## rutile titanium(IV) oxide, Ag at the Ti position, 1 of 16 replaced
AM05 results
calculated largest gap near EF: 1.104 eV
calculated HOMO-LUMO gap: 0.059 eV
lab value: undoped TiO2 (rutile, P42/mnm): band gap 3.0 eV (direct)

## Al4P3As (Pm), neutral Al antisite on the P site (site 1 of 3), 32-atom supercell
DFT (LDA) results
remark: doubtful: the moment doesn't fit the electron count, so bands are partly filled on this k-mesh
net spin magnetic moment per cell: 1.859 Bohr magnetons
largest local magnetic moment (spin contribution): 0.186 Bohr magnetons

## Al2Ga5As7 (Cm)
DFT-PBEsol results
unit-cell parameter a: 6.967 Å
lattice parameter b: 4.022 Å
c lattice constant: 23.09 Å

## alpha-quartz SiO2 (P3221)
DFT (LDA) results
calculated energy gap: 5.6 eV
lab value: band gap 9.0 eV (quartz, approximate)

## TaGe2Sb (R3m), (11-20) facet, 5.5 Å thick film
PET-OMat-S (machine-learned potential) results
surface energy per unit area: 0.7 J m-2

## 2H-CuGaO2, (10-10) facet, 10.5 Å thick film
HSE06+D3(BJ) results
calculated minimum direct energy gap: 2.505 eV
lab value: bulk CuGaO2 (Pna21): band gap 1.47 eV (powder, diffuse reflectance absorption edge)

## Zr2Se3S (Cm), ultrathin sheet, 1L
hybrid DFT (HSE06) results
calculated minimum direct energy gap: 1.199 eV

## TaHfSe4 (P2/m), ultrathin sheet, 2-layer-thick film
vdW-DF-cx results
cleavage energy: 0.4 J m-2

## AlIn5N6 (P3m1), Pb at the In position (site 1 of 5), 1 of 15 replaced
DFT-PBE results
unit-cell parameter a: 3.515 Å
c lattice constant: 17.21 Å
⟨dNN⟩ (dopant site, 4-fold coordination): 2.234 Å
volumetric strain based on volume per atom: 1.202 %

## SnGeN2 (Ima2)
DFT-PBE results
calculated energy gap: 0.8 eV

## Ge3Si3N8 (R3), neutral Ge vacancy, 28-atom cell
DFT-PBEsol results
mean outward NN displacement Δr around the defect: 0.001 Å
largest host-atom relaxation distance: 0.125 Å

## InSc4N5 (Immm), (010) facet, 9.0 Å thick film
DFT (r2SCAN) results
electron affinity: 2.9 eV

## Ga3PAs2 (P3m1), neutral As vacancy (site 1 of 4), 36-atom supercell
MS2 results
remark: doubtful: the moment doesn't fit the electron count, so bands are partly filled on this k-mesh
net spin magnetic moment per cell: 0.500 Bohr magnetons
largest local magnetic moment (spin contribution): 0.046 Bohr magnetons

## germanium(II) sulfide, ultrathin sheet
DFT-PBE results
electron affinity: 3.3 eV

## tungsten mononitride (P6_3mc), (10-10) facet, 7.5 Å thick film
MACE-MPA-0 (machine-learned potential) results
surface energy per unit area: 1.6 J m-2

## AlGaYN3 (Cm)
SevenNet-0 (machine-learned potential) results
formation energy from the elements: -1.1 eV atom⁻¹